First-principles data

wurtzite CdTe in P63mc, +1% biaxial strain in the (0001) plane
functional: r2SCAN+rVV10
electron effective mass: 0.08 electron masses
experimental value: unstrained CdTe (F-43m): electron mass 0.096 m_e

Sn₂SbS₂Cl₃ in Cmc2₁
functional: DFT (PBE)
electron effective mass: 0.44 electron masses

Sc₂GeSiO₇ in Cm, in the unit cell of In₂GeSiO₇
functional: DFT (PBEsol)
electron effective mass: 2.20 electron masses

CsKF₂ in R3̄m
functional: revPBE
electron effective mass: 0.47 electron masses

LaScB2Te6 in R-3
functional: SCAN
remark: doubtful
electron effective mass: 0.78 electron masses

MoWS2Se2 in P-6m2
functional: DFT (PBE)
electron effective mass: 0.63 electron masses

LuScAlN₃ in Imm2
functional: r2SCAN meta-GGA
remark: doubtful
electron effective mass: 0.29 electron masses

SiGe in Imm2, -0.5% biaxial strain in the (010) plane
functional: vdW-DF2
electron effective mass: 0.26 electron masses

SrCaO₂ in R3̄m, under uniaxial strain of -2.4% in the [0001] direction
functional: DFT (PBEsol)
electron effective mass: 0.54 electron masses